Calculated properties

chalcopyrite magnesium silicon nitride, uniaxial strain ∥ [110]: +2% by TPSS => calculated band gap 3.61 eV; vs experimental value: unstrained MgSiN2 (wurtzite-type superstructure, orthorhombic, Pna21): band gap = 5.6 eV (powder, X-ray absorption and emission spectroscopy)